With r2SCAN+U, we obtain for AlV3O6 (aluminum vanadium oxide) [C2, monoclinic] a G of 74 GPa and an E-modulus of 192 GPa. Calculations on barium zinc oxide [P3_121, trigonal] with r2SCAN+rVV10 yield a bulk elastic modulus of 96 GPa. With r2SCAN+U, we obtain for NaMgVO4 (sodium magnesium vanadium oxide) [Cmcm, orthorhombic] a G of 48 GPa and an E-modulus of 123 GPa. Calculations on AgPtAsS2 [Cmc2_1, orthorhombic] with r2SCAN+rVV10 yield a bulk elastic modulus of 107 GPa. Calculations on La3InTe6 (lanthanum indium telluride) [Cmc2_1, orthorhombic] with Boltzmann equation in r2SCAN+rVV10 yield a fractional contribution of intermode tunnelling to κph at T = 300 K from the phonon Boltzmann equation in r2SCAN of 7.65 %, a max-to-min anisotropy ratio of the phonon thermal conductivity at 300 K from r²SCAN BTE calculations of 1.19, a smallest principal value of the lattice thermal conductivity tensor at 300 K from the Boltzmann transport equation with r²SCAN of 1.36 W/(m·K), a mean relative phonon linewidth at 300 K (BTE, r2SCAN) of 1.38 % and a lattice thermal conductivity (κxx + κyy + κzz)/3 at 300 K (r2SCAN, BTE) of 1.50 W/(m·K). Calculations on Dy9B5S21 [R3, rhombohedral] with HSE06, without spin-orbit coupling (remark: 4f levels left out) yield a computed photodiode Eg of 2.34 eV. Calculations on Mg3ZnTe4 [P-43m] with r2SCAN yield a lattice thermal conductivity along the most conductive direction at 300 K (BTE, r2SCAN) of 11.65 W/(m·K). Calculations on the La-Cu-Sn compound La3Cu2Sn2 [Immm, orthorhombic] with r2SCAN+rVV10 yield a bulk elastic modulus of 63 GPa. Calculations on Nb2S [C2/m] with anisotropic Eliashberg theory in r2SCAN yield an anisotropic Eliashberg Tc (r2SCAN, with any spin-orbit correction) of 3.9 K. Calculations on Mg2GaSbO6 [R3, rhombohedral] with HSEsol yield a computed band gap of 5.25 eV. Calculations on HgGaSbTe [R3m, rhombohedral] with r2SCAN+rVV10 yield a thermal-conductivity-weighted median phonon mean free path at 300 K from r2SCAN BTE calculations of 14.1 nm and a four-phonon scattering rate of heat-carrying phonons normalized to their total rate at 300 K (Boltzmann equation, r2SCAN functional) of 30.4 %. With a fit to the RPA's screening (on r2SCAN's bands), we obtain for Y2ZrO5 (yttrium zirconium oxide) [Pnma, orthorhombic] an inverse screening length of 1.40 Å⁻¹. Calculations on Ni15O16 (nickel oxide) [R-3m, rhombohedral] with r2SCAN yield a V/N of 9.2 Å^3/atom. Calculations on CaNb2N3 (calcium niobium nitride) [P6_3/mcm, hexagonal] with r2SCAN yield a net spin moment of 0.00 Bohr magnetons per atom. Calculations on CdSiP2 [I-42d] (temperature: 300) with Boltzmann equation in the hybrid HSE06 yield a mean phonon thermal conductivity at 300 K from Boltzmann transport with the HSE06 hybrid functional of 13.77 W/(m·K), a lattice contribution to the thermal conductivity at 300 K, minimized over direction (Boltzmann equation, HSE06 hybrid functional) of 12.78 W/(m·K), a max/min LTC anisotropy at 300 K (DFT-HSE06 + BTE) of 1.12, a mean relative phonon linewidth at 300 K (BTE, HSE06) of 0.79 % and an off-diagonal share of the lattice thermal conductivity at 300 K in an HSE06 BTE calculation of 0.68 %. As measured, it has a thermal conductivity of 13.6 W/(m K) (295 K). Calculations on PrCdPO [R-3m] with r2SCAN+rVV10 yield a bulk elastic modulus of 93 GPa. Calculations on a (110) slab of Nb-Mn compound NbMn [Pm-3m, cubic] (without spin polarization) with r2SCAN yield a work function Φ of 4.54 eV. Calculations on the Sc-Mg compound Sc2Mg3 [I4/mmm, tetragonal] with r2SCAN+rVV10 yield a mass per unit volume of 2.35 g/cm^3, an E_compound − E_competing phases of 10 meV per atom, an E_coh per atom of 2.80 eV atom⁻¹ and a density of states at the Fermi energy of 0.72 per eV per atom. Calculations on Ba2Sn3O8 (barium tin oxide) [C2/m, monoclinic] with r2SCANh yield a computed lowest direct bandgap of 4.27 eV, a bandgap calculated with spin–orbit coupling (SOC) of 3.73 eV, a mass per unit volume of 6.03 g/cm^3 and an E_compound − E_competing phases of 52 meV per atom. Calculations on Na4NiO4 (sodium nickel oxide) [P-1, triclinic] with a learned potential, at 300 K with vibrations, on a structure that the potential relaxed and DFT didn't yield a vibrationally corrected equilibrium volume at 300 K (machine learning interatomic potential) of 13.34 Å^3/atom. With r2SCAN, we obtain for caesium hypophosphite [Pnma, orthorhombic] a bulk elastic modulus of 12 GPa. With r2SCAN, we obtain for ZnAlON [Pmn2_1, orthorhombic] (temperature: 300) a r2SCAN BTE lattice thermal conductivity along c at 300 K of 36.27 W/(m·K). Calculations on BaAu2GeSe4 [C222_1, orthorhombic] with r2SCAN+rVV10 yield a G of 14 GPa and an E-modulus of 36 GPa. With r2SCAN, we obtain for wurtz-stannite AgCd2GaS4 a computed lowest direct bandgap of 1.59 eV. Experiment gives it an optical gap of 2.15 eV (orthorhombic, 300 K).